Calculated properties

A thin film exposing the (001) face of Co2Ni (t_film ≈ 10 Å, surface ∥ parent {100}_cubic, outermost Co → Fe) was studied in DFT (PBEsol), where its work function equals 4.7 eV.
Within r2SCAN+D3(BJ)-ATM, YPd2Si (P63/mmc) is found to have a calculated band gap of 0.0 eV.
Cl_C (next to 3 Cr and 3 Ti) in TiCr3C2Si2 (P3m1, trigonal) (site fraction 1/8) was studied in DFT (PBEsol), where its substitution energy equals 2.6 eV.
RuAg2SOF4 (Cm, monoclinic) was studied in rev-vdW-DF2, where its mean distance from S to its nearest neighbour equals 2.191 Å.
Within DFT (r2SCAN), neutral Va_Mg in Mg2VO3 (Immm, orthorhombic) (48-atom supercell) is found to have a mean outward shift of the defect site's first shell of neighbours of 0.143 Å and a largest shift of a host atom of 0.169 Å.
Ti_Zr in Tl2ZrS3 (P21/m, monoclinic) (site fraction 1/4) was studied in rVV10, where its substitution energy equals 1.1 eV.
Within PET-OMAD-S+D3(BJ) (machine-learned potential), Cd4Se2STe (Cm, monoclinic) is found to have a transverse speed of sound in a polycrystal of 1.530 km/s and an elastic Debye temperature of 170.0 K.
Within DFT (r2SCAN), cubic Laves phase ScCo2 is found to have a density of states within about 0.4 eV of the Fermi level of 0.853 states/eV per atom, a spin polarisation near the Fermi level of -50.21 % and a largest spin moment on one atom of 1.500 μB.
Within TASK, a (100)-oriented K2MgH4 surface (I4/mmm, tetragonal) (slab thickness = 10.0 Å) is found to have an ionization energy of 3.7 eV.
The (001) surface of ZrF4 (P21/c) (15.3 Å film) was studied in WC (remark: doubtful: it includes the strain energy of another functional's geometry), where its surface energy equals 0.6 J/m².
Within DFT (LDA), a neutral Hf interstitial in HfTe2 (P63mc) (24-atom cell) is found to have a density of states within about 0.4 eV of the Fermi level of 0.439 states/eV per atom.
a (11-20)-oriented MgLaNi2Si2 surface (P-3m1, trigonal) (slab thickness = 6.1 Å) was studied in hybrid DFT (HSE06), where its calculated band gap equals 0.0 eV.
Ti2Nb2CN3 (C2/m, monoclinic) was studied in DFT (PBEsol), where its volume equals 10 Å³ per atom.
Within vdW-DF2, the (11-20) surface of Fe5Co (P-3m1) (5.9 Å film) (remark: doubtful: it includes the strain energy of another functional's geometry) is found to have a surface energy of 1.9 J/m².
CsNaCdO2 (C2/c, monoclinic) was studied in evGW@r2SCAN, where its calculated band gap equals 3.5 eV.
Within r2SCAN+SOC, neutral C_i in Ta3Pd (Pm-3n, cubic) (32-atom simulation cell, Pd-rich chemical potentials) (remark: doubtful: it includes the strain energy of another functional's geometry) is found to have a formation energy of 1.3 eV.
Neutral Vac_Ge (6-fold site) in CdZnGeO4 (Cm, monoclinic) (28-atom supercell) was studied in DFT (r2SCAN), where its mean outward shift of the defect site's first shell of neighbours equals 0.315 Å and its largest shift of a host atom equals 0.708 Å.
beta-Lu2Si2O7 was studied in SevenNet-0 (machine-learned potential), where its shear modulus (Hill average) equals 63.86 GPa, its Young's modulus (Hill average) equals 167.6 GPa, its Poisson's ratio (Hill average) equals 0.312, its longitudinal speed of sound in a polycrystal equals 6.163 km/s, its transverse speed of sound in a polycrystal equals 3.222 km/s and its elastic Debye temperature equals 459.8 K. Experiment gives Lu2Si2O7 (C2/m) a Young's modulus of 198 GPa (beta (type C), ceramic, 300 K, nanoindentation).
Within r2SCAN+SOC, a (100)-oriented Pt2GeBi surface (Pbcm, orthorhombic) (slab thickness = 7.8 Å) is found to have a density of states within about 0.2 eV of the Fermi level of 0.500 states/eV per atom.
Within MS-PBEl, NdTlMo2O8 (P4/nnc) is found to have a largest spin moment on one atom of 2.658 μB.
a (11-20)-oriented CoAu2AgIn surface (P3m1, trigonal) (slab thickness = 8.7 Å) was studied in DFT (r2SCAN) (remark: doubtful: the cells may differ in a second way, such as a distortion that only some of them made, so their differences needn't come from the stated change), where its surface energy equals 0.9 J/m².
Within DFT (PBEsol), Na substituting for Zr in Zr2V3Cr (R-3m) (1 in 8) is found to have a substitution energy of 3.6 eV.
Within hybrid DFT (HSE06), Mg_Al in γ-TiAl (P4/mmm, tetragonal) (12.5% Mg doping) is found to have a density of states within about 0.4 eV of the Fermi level of 0.641 states/eV per atom.
Neutral Vac_P (next to 3 Al and 1 Ga) in Ga2Al2NP3 (R3m, rhombohedral) (32-atom simulation cell, with respect to the elemental phases) was studied in hybrid DFT (HSE06) (remark: doubtful: it includes the strain energy of another functional's geometry), where its formation energy equals 3.8 eV.